Simulation summary

crystal & symmetry & system & measured & method & remark & maximum zone-center phonon frequency (no LO-TO splitting) [cm-1] \\
\hline
orthorhombic zirconium germanate & Cmmm, orthorhombic & - & ZrGeO4 (I41/a): highest zone-centre phonon 802 cm⁻¹ (powder, Raman spectroscopy) & PBEsol & without LO-TO splitting & 766 \\
tetragonal Hf2SnSiO8 & I-4m2, tetragonal & - & - & PBEsol & without LO-TO splitting & 934 \\
ZrVN2 & P-3m1 & - & - & SevenNet-l3i5 (machine-learned potential) & without LO-TO splitting & 544 \\
rhombohedral ordered CdSe0.5Te0.5 & R3m, rhombohedral & (0001)-plane biaxial strain: -2% & - & PET-MAD-S 1.6+D3(BJ) (machine-learned potential) & without LO-TO splitting & 181 \\
tetragonal Al2AsN & P4/mmm, tetragonal & under uniaxial strain of -4.5% in the [100] direction & - & PET-MAD-S 1.6 (machine-learned potential) & without LO-TO splitting & 492 \\
B1 scandium nitride & - & - & ScN (Fm-3m): highest zone-centre phonon 340.7 cm⁻¹ (film, spectroscopic ellipsometry) & PET-MAD-S 1.6 (machine-learned potential) & without LO-TO splitting & 364 \\
rhombohedral Li2GeMoO6 & R-3, rhombohedral & [11-20], [1-100] shear strain component = +3% & - & PBEsol & without LO-TO splitting & 859 \\
3R-molybdenum disulfide & - & biaxially strained by +1.5% in the (0001) plane, cell otherwise fixed & unstrained MoS2 (P63/mmc): highest zone-centre phonon 470 cm⁻¹ (300 K, infrared reflectivity) & PBE+D3(BJ) & without LO-TO splitting & 456 \\
AgGaSeTe & P4/mmm & - & - & PBE & without LO-TO splitting & 152 \\
MoSSe & - & sheet & - & PET-OMAD-S (machine-learned potential) & without LO-TO splitting & 431 \\
monoclinic LaBiLu2O6 & Pm, monoclinic & - & - & CHGNet 0.3.0 (machine-learned potential) & without LO-TO splitting & 520 \\
tetragonal ordered In0.5Ga0.5N & P-4m2, tetragonal & (001)-plane biaxial strain: -3% & - & GFN1-xTB (tight binding) & without LO-TO splitting & 456 \\
thortveitite-type indium germanate & - & ε = +1% along [001], all other strain components zero & - & PET-OMat-S (machine-learned potential) & without LO-TO splitting & 944 \\
rhombohedral ordered Si0.5Ge0.5 & R-3m, rhombohedral & biaxially strained by +2% in the (0001) plane, cell otherwise fixed & Si0.5Ge0.5 (diamond-type random alloy, Fd-3m): highest zone-centre phonon 490 cm⁻¹ (film, 300 K, Raman scattering) & Tersoff (force field) & without LO-TO splitting & 474 \\
orthorhombic TiTa & Cmmm, orthorhombic & (001)-plane biaxial strain: +3% & - & SevenNet-0 (machine-learned potential) & without LO-TO splitting & 145 \\
trigonal ordered Mg0.5Zn0.5Se & P3m1, trigonal & - & - & LDA & without LO-TO splitting & 333 \\